{"formula": "Cs3Na2Ni2F12", "sg": "Cm", "xc": "r²SCAN+U", "volume [Å³ per atom]": 17.2}
{"formula": "strontium gold silicide SrAu3Si", "sg": "I4mm", "case": "non-spin-polarized", "xc": "PBE", "volume [Å³ per atom]": 21.9}
{"formula": "Ti2W3C5", "sg": "P-6m2", "case": "no spin", "xc": "r2SCAN", "volume [Å³ per atom]": 10.2}
{"formula": "La2O3", "sg": "Pnma", "xc": "PBEsol", "volume [Å³ per atom]": 15.4, "expt.": "La2O3 (Ia-3): volume = 18.62 Å³/atom (diffraction)"}
{"formula": "ordered RbI0.8Br0.2", "sg": "P-6m2", "xc": "r²SCAN+rVV10", "volume [Å³ per atom]": 46.9}
{"formula": "NaBaPb6 intermetallic", "sg": "P4/mmm", "xc": "r²SCAN+rVV10", "volume [Å³ per atom]": 30.7}
{"formula": "lanthanum copper zinc arsenide LaCuZnAs2", "sg": "P3m1", "xc": "PBE", "volume [Å³ per atom]": 21.5}
{"formula": "manganese nickel aluminum hydride MnNi6AlH", "sg": "F-43m", "xc": "PBE", "volume [Å³ per atom]": 10.3}
{"formula": "cadmium gallium antimonide Cd3GaSb3", "sg": "P21/c", "xc": "r²SCAN+rVV10", "volume [Å³ per atom]": 29.0}
{"formula": "TiCuIn", "sg": "F-43m", "xc": "PBE", "volume [Å³ per atom]": 18.5}
{"formula": "CsSrBr2Cl", "sg": "P42/mcm", "xc": "r²SCAN+rVV10", "volume [Å³ per atom]": 38.0}
{"formula": "CrFeAlB2", "sg": "Cmcm", "xc": "r2SCAN", "volume [Å³ per atom]": 9.2}
{"formula": "magnesium nickel boride MgNi3B2", "sg": "P6222", "xc": "r2SCAN", "volume [Å³ per atom]": 9.8}
{"formula": "Cr5Ga intermetallic", "sg": "C2/m", "xc": "r²SCAN+rVV10", "volume [Å³ per atom]": 12.9}
{"formula": "Cs2FMnP", "sg": "P4/nmm", "xc": "r2SCAN", "volume [Å³ per atom]": 27.6}
{"formula": "CsK2Cd3As3", "sg": "P-62m", "xc": "HSEsol", "volume [Å³ per atom]": 31.3}
{"formula": "KMgBi intermetallic", "sg": "P4/nmm", "xc": "PBE", "volume [Å³ per atom]": 34.5}
{"formula": "lithium copper aluminum selenide Li4CuAlSe4", "sg": "I222", "xc": "r²SCANh", "volume [Å³ per atom]": 18.7}
{"formula": "PdSSe", "sg": "Pc", "xc": "r²SCAN+rVV10", "volume [Å³ per atom]": 20.6}
{"formula": "KAuTe", "sg": "Cmcm", "xc": "PBE", "volume [Å³ per atom]": 38.0, "expt.": "KAuTe (P63/mmc): volume = 30.36 Å³/atom (diffraction)"}
{"formula": "KB3H3", "sg": "Fm-3m", "xc": "PBE", "volume [Å³ per atom]": 12.7, "expt.": "volume = 12.33 Å³/atom (diffraction)"}
{"formula": "V4FeGe3", "sg": "P-31m", "xc": "PBEsol", "volume [Å³ per atom]": 13.2}
{"formula": "lanthanum iron rhodium oxide LaFeRhO6", "sg": "P21/m", "xc": "r²SCAN+U", "volume [Å³ per atom]": 12.9}
{"formula": "cesium cadmium arsenide CsCdAs", "sg": "P4/nmm", "xc": "r²SCAN+rVV10", "volume [Å³ per atom]": 30.9}